Calculated properties

Compound	Space group	Case	Theory	Result	experiment
Y2C3N6	C2/m, no. 12	-	r²SCAN	volume 12.7 Å³ per atom	-
AlGaN2	Cmmm	-	PBEsol	volume 11.4 Å³ per atom	-
ZnCdSn2P2As2	C2, no. 5	-	r²SCAN	lattice parameter a 8.296 Å; lattice parameter b 11.73 Å; c 5.860 Å; volumetric mass density 5.133 g/cm³; ⟨dNN⟩ 2.475 Å; angle between the a and c axes of the conventional cell 134.6 deg	-
SnPbCd2SeTe3	Pm	-	LDA	average electron effective mass 0.10 m_0	-
BaSn2O3	C2/c, no. 15	+1.5% shear strain between [001] and [010]	vdW-DF2	ΔE vs. the undeformed cell 0.257 meV/atom; τ_shear 0.221 GPa	-
NiMoO3	R-3, no. 148	-	PBEsol	net magnetic moment μ 0.21 μB/atom	-
TiIrPtAu	Pmmm, no. 47	on the lattice of TiIrPtNi	PBEsol	lowest optical-branch frequency at the BZ center (negative for an imaginary mode) 139.0 cm⁻¹	-
CaMgAsH	P4/nmm, no. 129	-	PBEsol	average electron effective mass 0.38 m_0	-
MnHfF6	R-3, no. 148	-	MVS	maximum site-projected spin moment 4.649 μB	-
MoIr2CuAl4	P4mm, no. 99	-	PBEsol	net magnetic moment μ 0.05 μB/atom	-
magnesium monosulfide	R3m, no. 160	-	revTPSS	volume 22.9 Å³ per atom	MgS (Fm-3m): volume 17.61 Å³/atom (diffraction)
Li2TlAsI6	R-3, no. 148	+2% uniaxial strain along [0001]	GW (G0W0 from PBE)	calculated smallest direct gap 3.051 eV	-